Calculations on Al4InPSb4 [I-4, no. 82] with GW (G0W0@HSE06) yield a calculated band gap of 1.84 eV.

With LDA, we obtain for FeCo2Ni9 [P4/mmm] a bulk modulus K of 254 GPa.

Calculations on Nb2SeS [Cm] with SevenNet-l3i5 (machine-learned potential) yield a shear modulus (VRH average) of 41.95 GPa, a modulus of elasticity (Hill average) of 114.2 GPa, a highest zone-center phonon frequency of the computed cell of 279.0 cm-1, a configurational energy relative to the ordered Pmm2 structure containing 25% unlike pairs of -0.468 meV atom⁻¹, an isotropic Poisson ratio (VRH) of 0.362 and a longitudinal sound velocity v_l (polycrystalline) of 5.213 km s⁻¹.

Calculations on Mg2GeSe4 [Fd-3m] (+1.5% biaxial strain in the (001) plane) with optB88-vdW yield a calculated band gap of 0.00 eV. Measurements on unstrained Mg2GeSe4 (orthorhombic, Pnma) find a band gap of 2.02 eV (single crystal).

With PBEsol, we obtain for NiPt3 [P4/nmm] an electronic density of states near the Fermi level (within about 0.2 eV) of 1.679 states/eV per atom, a DOS spin polarization near E_F of -14.85 % and a maximum local spin moment of 0.592 μB.

Calculations on SnTe2 [R-3m] with vdW-DF-cx yield a C13 of 35.24 GPa, a C33 of 77.97 GPa, a C44 of 5.39 GPa and an isotropic Poisson ratio (VRH) of 0.408.

Calculations on SnBa2O4 [Fddd, no. 70] with MACE-MPA-0 (machine-learned potential) yield an atomic volume of 21.0 A^3/atom. When SnBa2O4 (I4/mmm) is measured, the volume is 16.17 Å³/atom (diffraction).

With HLE17, we obtain for Ni4PtIrSi6 [Pmm2, no. 25] an electronic density of states near the Fermi level (within about 0.4 eV) of 0.268 states/eV per atom.

Calculations on Ga2La [P6/mmm, no. 191] (uniaxially strained by -2% along [1-100]) with HISS yield a calculated band gap of 0.00 eV. Experiment gives unstrained Ga2La (P6/mmm) a band gap of 0 eV (a metal, no gap).

Calculations on In2Co [Fddd, no. 70] (uniaxially strained by +0.75% along [001]) with HISS yield an atomic volume of 17.7 A^3/atom. Measurements on unstrained In2Co (Fddd) find a volume of 18.46 Å³/atom (diffraction).

With HSE06+D3, we obtain for C6H18AlCl3N2 [Pnma, no. 62] a cell parameter a of 9.437 Å, a b lattice parameter of 9.888 Å, a cell length c of 12.83 Å, a ρ_calc of 1.396 g cm⁻³, an average nearest-neighbor distance ⟨d_NN⟩ of 1.259 Å and a distance from aluminum to the closest atom in its first coordination shell of 2.165 Å. Measurements on C6H18AlCl3N2 (Pnma) find a = 9.645, b = 9.994, c = 12.918 Å (203 K, diffraction, on the paper's own axes).

With HSE12s, we obtain for VTe [Cmcm, no. 63] (ε_biax = -1% in the (001) plane) a calculated band gap of 0.72 eV.

Calculations on NiCu3Ru2W2 [Fmmm, no. 69] with HSE06 yield an electronic density of states near the Fermi level (within about 0.4 eV) of 0.503 states/eV per atom.

With HSE06, we obtain for Sn4CuAuNi2 [P-31m, no. 162] an electronic density of states near the Fermi level (within about 0.4 eV) of 0.330 states/eV per atom.

With HSE06, we obtain for WCa2SeO8 [P2/c, no. 13] a distance from oxygen to the closest atom in its first coordination shell of 1.646 Å and a largest O–ligand distance in the first coordination shell of 1.786 Å.

Calculations on InVO4 [Cmcm] with PBEsol (remark: doubtful) yield a directionally averaged hole effective mass (harmonic mean) of 1.417 m₀.

With LDA, we obtain for Sn2Ge5Te7 [R-3m] (remark: doubtful: the gap is so narrow that the bands may be crossed or inverted) a calculated band gap of 0.02 eV.

With PBEsol, we obtain for Sn3Au3CuAg [P3m1, no. 156] (+3% (10-10) biaxial strain, out-of-plane dimension fixed) (remark: doubtful) an energy difference ΔE with respect to the unstrained lattice of 21.23 meV atom⁻¹.

Calculations on NbCsO3 [P4mm, no. 99] with SevenNet-l3i5 (machine-learned potential) yield a C44 of 22.27 GPa, an isotropic Poisson ratio (VRH) of 0.298, a longitudinal sound velocity v_l (polycrystalline) of 4.634 km s⁻¹, a polycrystalline shear wave velocity of 2.486 km s⁻¹ and a Debye temperature Θ_D from the average sound velocity of 310.0 K.

Calculations on Sn5Au6 [C2/m, no. 12] with HSE06 yield an electronic density of states near the Fermi level (within about 0.4 eV) of 0.330 states/eV per atom.

With HSEsol, we obtain for Cr4LaSe8 [R-3m, no. 166] (alternating spin-up and spin-down (10-10) planes) a total magnetic moment per atom of 0.03 μ_B/atom.

With r2SCAN, we obtain for AlRuBi2O6 [R-3, no. 148] (ε_biax = +0.5% in the (0001) plane) a strain perpendicular to the (0001) plane of -0.320 %.

With HSE06+D3(BJ), we obtain for Nb2Cu3S8 [P-3m1, no. 164] a calculated band gap of 0.97 eV.

With ωB97X, we obtain for Sn2As2Se5 [P-3m1, no. 164] (P-3m1-ordered, unlike-pair fraction 14%) (remark: doubtful: it includes the strain energy of another functional's geometry) a configurational energy relative to the ordered P-3m1 structure containing 29% unlike pairs of -75.72 meV atom⁻¹.

Calculations on Pt3NiSrS5O3 [Cm, no. 8] with PBEsol yield a total magnetic moment per atom of 0.14 μ_B/atom.

With AM05, we obtain for C15 LaNi2 [Fd-3m] an atomic volume of 15.7 A^3/atom. In experiments on LaNi2 (Fd-3m), the volume is 16.80 Å³/atom (diffraction).

With SevenNet-0 (machine-learned potential), we obtain for Cu8V [I4/mmm, no. 139] (uniaxially strained by +1.5% along [001]) (remark: not the ground state) an atomic volume of 12.0 A^3/atom.

Calculations on TaCoNiGa [F-43m] with r2SCAN (remark: doubtful: a missing or small moment may come from starting with too little spin, or none) yield an electronic density of states near the Fermi level (within about 0.2 eV) of 0.936 states/eV per atom and an average band velocity magnitude at E_F of 2.238 10⁵ m/s.

With LAK, we obtain for Na2CaBr4 [I4/mmm] a directionally averaged hole effective mass (harmonic mean) of 1.690 m₀.

Calculations on Pb6S2SeTe3 [C2/m, no. 12] (ε_biax = +0.75% in the (001) plane) with MN12-SX yield an E_onset (α = 10 μm⁻¹) of 2.019 eV, a power reflection coefficient at 589 nm of 49.35 %, a real part of the complex refractive index at 589 nm of 5.635, a k (589 nm) of 0.693, a real part of the complex refractive index at 193 nm of 0.814 and a k (193 nm) of 1.637.

With PET-OMat-S (machine-learned potential), we obtain for Ag5Pd [Cmmm, no. 65] an atomic volume of 17.3 A^3/atom.

With optB88-vdW, we obtain for MgZnGe [P63/mmc] an atomic volume of 19.2 A^3/atom.